Na4LiI5 (Immm), (100) surface, 6.7 Å film; HSE12; computed E_gap: 4.22 eV
CsRbZn2P2(11-20) surface (P-3m1), film thickness 6.1 Å; DFT-HSE06; computed E_gap: 1.69 eV
InGaTe3(001) surface (P21/c), film thickness 22.1 Å; DFT-HSE06; computed E_gap: 1.46 eV
BiGaSe3(010) surface (P21/m), film thickness 15.6 Å; EV93 (remark: doubtful: the cells may differ in a second way, such as a distortion that only some of them made, so their differences needn't come from the stated change); computed E_gap: 1.16 eV
Mg5TiIr6 (Immm), (001) surface, 13.0 Å film; HISS; computed E_gap: 0.00 eV
Cs2TcBr6(111) surface (Fm-3m), film thickness 12.1 Å; DFT-PBEsol; computed E_gap: 0.00 eV
ordered In2S1.5Se1.5 (Pm), 2D sheet, 2-layer slab; PBEsol+D3 (remark: doubtful: the gap is so narrow that the bands may be crossed or inverted); computed E_gap: 0.02 eV
Y3Ni2Si2(010) surface (Immm), film thickness 10.1 Å; DFT-HSE06; computed E_gap: 0.00 eV
Pd2Au3In2(001) surface (C2/m), film thickness 13.2 Å; DFT-PBEsol; computed E_gap: 0.00 eV
V2Mo2Al3(0001) surface (R-3m), film thickness 6.1 Å; AM05; computed E_gap: 0.00 eV
CsHg2GaSe4 (I222); MS0; computed E_gap: 1.88 eV
Rb3K3Cd6As5P (P31m); DFT-PBEsol; computed E_gap: 0.00 eV
BaRhIrSn2(100) surface (P4/nmm), film thickness 4.6 Å; DFT-PBEsol; computed E_gap: 0.00 eV
AlSiTe (R-3m); DFT-HSE06; computed E_gap: 1.50 eV
YZn2Ge2(001) surface (Cmcm), film thickness 6.0 Å; DFT-HSE06; computed E_gap: 0.00 eV
potassium hexafluoroplatinate(V), thin (11-20)-oriented layer, around 7 angstroms thick, outermost fluorine swapped out for hydrogen; AM05; computed E_gap: 0.00 eV
YAgSe2 (P-3m1), (11-20) surface, 8.0 Å film; DFT-PBEsol; computed E_gap: 1.34 eV
tin dioxide (Pnma); HISS; computed E_gap: 4.29 eV [measured: SnO2 (phase not stated): band gap = 3.6 eV (bulk, approximate)]
TiNb5Ni6 (Immm); DFT-PBEsol; computed E_gap: 0.00 eV
Ge2Si(110) surface (Cmc21), 11.8 Å thick hydrogen-passivated film; DFT-HSE06; computed E_gap: 1.61 eV
La2Rh2In (P4/mbm); DFT-HSE06; computed E_gap: 0.00 eV
AsP (C2/m), sheet, 5 layers; HSE06+D3(BJ); computed E_gap: 0.00 eV [measured: bulk AsP (alloy, Cmce): band gap = 0.23 eV (FTIR absorption)]
Ti4AlCNO (Imm2); DFT-HSE06; computed E_gap: 0.00 eV
MnNiSn (F-43m), (110) surface, 4.1 Å film; DFT-r2SCAN; computed E_gap: 0.00 eV
SbTeCl (P3m1); HSE06+D3(BJ); computed E_gap: 1.50 eV
BaIr2As2(100) surface (I4/mmm), film thickness 8.1 Å; DFT-r2SCAN; computed E_gap: 0.00 eV
SrHOBr(11-20) surface (P63mc), film thickness 4.1 Å; HISS; computed E_gap: 6.10 eV
HfNiSi(10-11) surface (R-3m), film thickness 3.5 Å; HSE12s; computed E_gap: 0.00 eV
Ag4Cu5 (P-1), (001) surface, 5.8 Å film; DFT-HSE06; computed E_gap: 0.00 eV
Ru4FeGa5(110) surface (P4/mmm), film thickness 8.4 Å; DFT-HSE06; computed E_gap: 0.00 eV
TmAuSn (F-43m); DFT-HSE06; computed E_gap: 0.00 eV
SrRh2Ga2 (Fddd), (010) surface, 10.5 Å film; DFT-HSE06; computed E_gap: 0.00 eV